Calculated properties

When PdAuO2 (palladium gold oxide) in Pmmm is calculated with r²SCAN, the shear modulus is 28 GPa and the Young's modulus E is 78 GPa.

We ran r²SCAN+rVV10 on AuSr16Tl15Br32Cl16 in Cmm2 and found that its calculated electronic band gap is 3.82 eV.

We ran DD-r²SCANH with spin-orbit coupling on BaPa2O6 (barium protactinium oxide) in C2/m and found that its smallest vertical gap relative to the band gap E_g, both from DD-r2SCANH is 0.09 eV.

We ran r²SCAN+rVV10 on the (100) face of CsTaWN4 (cesium tantalum tungsten nitride) in I-4 (remark: perhaps lowered by a distortion) and found that its surface energy per unit area is 1.50 J m⁻².

We ran r²SCAN on Mo2ZnB2 (molybdenum zinc boride) in P4/mbm and found that its E_f is -0.24 eV per atom.

When W3S11 (tungsten sulfide) in P2_1/m is calculated with HSE06, the calculated smallest direct band-gap energy E_g,dir is 0.74 eV and the calculated E_g (with SOC) is 0.70 eV.

We ran r²SCAN on SnTaO3 (tin tantalum oxide) in C2 and found that its volume is 16.7 Å3/atom. In the lab, SnTaO3 (Pm-3m) shows a volume of 11.68 Å³/atom (diffraction).

When K2Ba5Nb8O26 (potassium barium niobium oxide) in C2/m is calculated with r²SCAN, the magnetization M is 0.00 μB per atom.

We ran r²SCAN on HfZrC2 (hafnium zirconium carbide) in P4/mmm and found that its density is 9.54 g/cm^3, its energy relative to competing phases is 5 meV per atom, its energy of cohesion is 7.88 eV per atom and its electronic density of states at the Fermi level N(E_F) is 0.12 per eV per atom.

We ran r²SCAN on Ag3Ta4S8 (silver tantalum sulfide) in P6_3mc and found that its E_f is -0.95 eV per atom.

We ran r²SCAN on cesium dititanate in C2/m and found that its magnetization M is 0.00 μB per atom.

When Sn2OHCl2F3 in C2/m is calculated with r²SCAN+rVV10, the bulk elastic modulus is 18 GPa.